Calculated properties

DFT (PBEsol) predicts that CdCu2GeSTe3 (No. 8) (remark: without LO-TO splitting) has a top zone-centre optical mode of 310 1/cm.

r2SCAN meta-GGA gives YCrF6 (R-3) (remark: without LO-TO splitting) a top zone-centre optical mode of 651 1/cm.

PET-OMAD-S+D3(BJ) (machine-learned potential) predicts that 1T-hafnium diselenide (No. 164) (uniaxially strained by -2.4% along [11-20], zero transverse strain) (remark: without LO-TO splitting) has a top zone-centre optical mode of 230 1/cm.

r2SCAN meta-GGA predicts that AlB4N5 (No. 44) (-1% biaxial strain parallel to (001)) (remark: without LO-TO splitting) has a top zone-centre optical mode of 1174 1/cm.

In the lab, HgS (F-43m) shows a highest zone-centre phonon of 177 cm⁻¹ (film, optical spectra). PBEsol+D3 predicts that beta-HgS (F-43m) (-1% uniaxial strain along [001]) (remark: doubtful: the differences between the cells may be largely numerical noise or rounding; without LO-TO splitting) has a top zone-centre optical mode of 218 1/cm.

r2SCAN meta-GGA gives CaBaF4 (No. 141) (remark: without LO-TO splitting) a top zone-centre optical mode of 362 1/cm.

DFT (PBEsol) predicts that NiZnAl (Imma) (remark: without LO-TO splitting) has a top zone-centre optical mode of 385 1/cm.

DFT (PBEsol) predicts that ScTiW (Imma) (remark: without LO-TO splitting) has a top zone-centre optical mode of 286 1/cm.

r2SCAN meta-GGA gives PtIr5 (No. 65) (+2% biaxial strain parallel to (001)) (remark: without LO-TO splitting) a top zone-centre optical mode of 191 1/cm.

HSE06 hybrid DFT predicts that Ag3CaGe (No. 99) (remark: without LO-TO splitting) has a top zone-centre optical mode of 205 1/cm.

DFT-LDA gives OsV (No. 221) (remark: without LO-TO splitting) a top zone-centre optical mode of 116 1/cm.

r2SCAN meta-GGA predicts that Cd5S2Te3 (No. 44) (remark: without LO-TO splitting) has a top zone-centre optical mode of 262 1/cm.

rVV10 predicts that Sn2ZrS2Se4 (No. 12) (external pressure of 0.5 GPa) (remark: without LO-TO splitting) has a top zone-centre optical mode of 282 1/cm.

r2SCAN meta-GGA gives Al2Ga2AsSb3 (No. 156) (remark: without LO-TO splitting) a top zone-centre optical mode of 334 1/cm.

PET-OMAD-S (machine-learned potential) gives AgTi6Te2 (No. 189) (remark: without LO-TO splitting) a top zone-centre optical mode of 281 1/cm.

DFT (PBEsol) gives Ga3PAsSb (No. 8) (remark: without LO-TO splitting) a top zone-centre optical mode of 349 1/cm.